Computed values

Crystal	Space group	System	Theory	Remark	Result	expt.
Cs2CeO3	Cmc21	(311) surface	r²SCAN	-	surface energy γ 0.39 J m-2	-
monoclinic Mg₃Nb₂O₈(310) surface	C2/c	-	r²SCAN	-	surface energy γ 1.02 J m-2	-
monoclinic Ag₂HgSiTeSe₃	Cm	-	HSE	-	bulk modulus K at the HSE06 level 45 GPa; shear modulus (HSE06) 16 GPa; modulus of elasticity (HSE06) 42 GPa	-
hexagonal close-packed La(202̄1) surface	-	-	r²SCAN	-	E_vac − EF 2.90 eV	La (A3 (hexagonal), P63/mmc): work function 3.3 eV (thermionic emission)
CaNb2O6	Pbcn	-	r2SCAN+rVV10	-	formation energy from the elements -3.17 eV/atom	formation enthalpy -2664 kJ/mol (powder, 298.15 K)
AlB2-type MgB₂	-	-	r²SCAN	-	average volume per atom 9.6 A^3/atom	volume 9.68 Å³/atom (diffraction)
tetragonal YThN₂	P4/mmm	-	r²SCAN	-	formation energy from the elements -1.82 eV/atom	-
tetragonal ordered Mg₀.₅Hg₀.₅Se(101) surface	I4̄2d	-	r²SCAN	-	surface energy γ 0.44 J m-2	-
Tl5Cu14Se10	C2/m	-	r2SCAN+rVV10	-	bulk modulus K 50 GPa	-
α-Sn(311) surface	-	-	r2SCAN+rVV10	-	E_vac − EF 4.22 eV	Sn (I41/amd): work function 4.39 eV (mean of literature values)
La5Sb3	P63/mcm	-	r2SCAN+rVV10	-	bulk modulus K 56 GPa	-
monoclinic YB₃O₆(101̄) surface	C2	-	r²SCAN	-	surface energy γ 0.97 J m-2	-
triclinic Ca₃Al₃N₅	P1̄	-	DD-RSH-CAM	-	theoretical lowest direct band-to-band transition energy minus band gap in DD-RSH-CAM 0.16 eV	-
MnFe2Ga3	Cmmm	(131) surface	r²SCAN	on (131), C next to Fe, O to Fe and Ga	Ea(CO₂(g) dissociative adsorption, r2SCAN) 0.509 eV	-
V5B6	Cmmm	no spin	r²SCAN	-	mass per unit volume 5.59 g/cm3; cohesive energy 6.39 eV/atom; density of states at the Fermi energy 0.342 per eV per atom	-
hexagonal Zr₅ZnSn₃(101̄0) surface	P6₃/mcm	-	r²SCAN	-	surface energy γ 1.44 J m-2	-
orthorhombic Sc₂SbSe	Pmmn	-	r2SCAN+rVV10	-	mass per unit volume 5.22 g/cm3; decomposition energy ΔEd (compound minus competing phases) 34 meV/atom; cohesive energy 4.96 eV/atom; density of states at the Fermi energy 0.43 per eV per atom	-
orthorhombic Sc₃AlC₄	Immm	-	r²SCAN	-	rigidity modulus 136 GPa; Young's modulus 323 GPa	-
monoclinic BaPt₂SnBi(100) surface	P2₁/m	-	r2SCAN+rVV10	-	E_vac − EF 3.79 eV	-
monoclinic Cu₂CdSiTeS₃(010) surface	Cm	-	the study of adsorption in HSE06+D4 (starting from r2SCAN's structures)	at this coverage	HSE06-D4 Ead of H 0.79 eV	-
rhombohedral Fe₆CoGe	R3̄m	elements: metals	r²SCAN	-	energy cost of the most favourable interchange of two atoms of different species 0.00 eV	-
orthorhombic Ca₃Cu₂Zn₃	Cmcm	-	r²SCAN	-	mass per unit volume 4.38 g/cm3; decomposition energy ΔEd (compound minus competing phases) 10 meV/atom; cohesive energy 2.53 eV/atom; density of states at the Fermi energy 0.64 per eV per atom	-
orthorhombic CaSmGa	Pnma	-	r²SCAN	4f moments left out	magnetic moment per atom 0.00 μ_B/atom	-
triclinic Bi₁₇W₃O₃₄	P1	-	r²SCAN	-	mass per unit volume 8.84 g/cm3; decomposition energy ΔEd (compound minus competing phases) 58 meV/atom; cohesive energy 4.45 eV/atom	-
orthorhombic Gd₃AlO₆	Cmc2₁	-	r2SCAN+U, at the ground state's structure	-	Ce(III) 5d level depth below EC (est.) 0.57 eV	-
hexagonal Zr₂GaC(0001) surface	P6₃/mmc	-	r²SCAN	-	surface energy γ 2.02 J m-2	-
tetragonal MnSn₂O₆	P4₂/mnm	metal: Li, role: cathode	r2SCAN+U	-	average discharge voltage to a 1.5 V cutoff vs. Li metal 2.38 V; Li storage capacity down to 1.5 V 230 mAh/g; ΔV/V0 after Li uptake to a lower cutoff of 1.5 V 30 %	-
trigonal ZnAlSbTe(112̄0) surface	P3m1	-	r2SCAN+rVV10	-	surface energy γ 0.61 J m-2	-
hexagonal ordered ThMg₁.₅Cd₀.₅(112̄2) surface	P6₃/mmc	-	r2SCAN+rVV10	-	E_vac − EF 3.52 eV	-
tetragonal LiBeP	P4/nmm	-	HSE	-	theoretical VBM–CBM gap 1.77 eV	-
triclinic Ca₁₆RhSi₇O₃₂	P1	-	r²SCAN	the magnetic order is undecided	magnetic moment per atom 0.02 μ_B/atom	-
lithium niobite (LiNbO₂)	-	-	r²SCAN	no self-trapped carrier was found	stabilization energy due to electron self-trapping 0.00 eV	-